In7GaTeSe7 (space group P3m1) | PET-MAD-S 1.6+D3(BJ) (machine-learned potential) | volume 29.3 Å³/atom
InAl$_{3}$P$_{2}$As$_{2}$ (space group Pmm2), under 1 GPa | PET-OMAD-S (machine-learned potential) | volume 22.5 Å³/atom
PdNiB (space group Pmn21) | PBEsol | formation energy from the elements -0.18 eV per atom
indium aluminum nitride In$_{5}$AlN$_{6}$ (space group Cm), under 5 GPa | PBE+D4 | computed lowest direct band-gap energy E$_{dir}$ 0.314 eV
magnesium titanium oxide MgTiO$_{3}$ (space group I4/mcm) | LDA (remark: doubtful: it includes the strain energy of another functional's geometry) | formation energy from the elements -3.01 eV per atom; vs experiment: MgTiO3 (R-3): formation enthalpy -1571.8 kJ/mol (298 K)
zirconium titanium silicide ZrTiSi$_{4}$ (space group C2/m), -1.6% (100) biaxial strain | vdW-DF-cx | density of states within about 0.4 eV of the Fermi energy 0.255 states/eV per atom
magnesium zinc oxide Mg$_{2}$ZnO$_{3}$ (space group P-3m1), +1% (11-20) biaxial strain | HSE06@PBE | computed lowest direct band-gap energy E$_{dir}$ 4.911 eV
NaLiAs$_{2}$Se$_{4}$ (space group Cm), -2% uniaxial deformation along [010] | HSE06 | computed E$_{gap}$ 0.85 eV
gallium aluminum antimonide GaAlSb$_{2}$ (space group P3m1), -0.5% (10-10) biaxial strain | PBEsol | softest optical mode frequency at q = 0 (negative if unstable) 30.18 cm^-1
La4Ni3O10 (space group I4/mmm) | PBEsol | density of states within about 0.4 eV of the Fermi energy 0.235 states/eV per atom | spin polarization near E$_{F}$ -4.69 %
Ga$_{5}$P$_{4}$As (space group I-4m2) | PET-OMAD-S (machine-learned potential) | bulk elastic modulus 75 GPa
Zr2SnPtS8 (space group C2/m) | PET-OMAD-S (machine-learned potential) | volume 21.8 Å³/atom
H$_{12}$CuSnN$_{2}$O$_{6}$ (space group P-1), +1.5% (100) biaxial strain | r2SCAN+D3(BJ) (remark: doubtful) | electron effective mass m* 3.64 m_e
calcium tin iodide Ca$_{3}$SnI$_{8}$ (space group P3m1), constrained to the Pb$_{3}$SnI$_{8}$ lattice | r²SCAN | computed lowest direct band-gap energy E$_{dir}$ 2.520 eV
indium oxide In$_{2}$O$_{3}$ (space group R-3), +1.8% shear, axes [0001] and [11-20] | PBEsol | electron effective mass m* 0.18 m_e; vs experiment: unstrained In2O3 (cubic, Ia-3): electron mass 0.3 m_e
L12 PdCu3 (space group Pm-3m) | PBE | volume 12.8 Å³/atom; vs experiment: volume 12.56 Å³/atom (diffraction)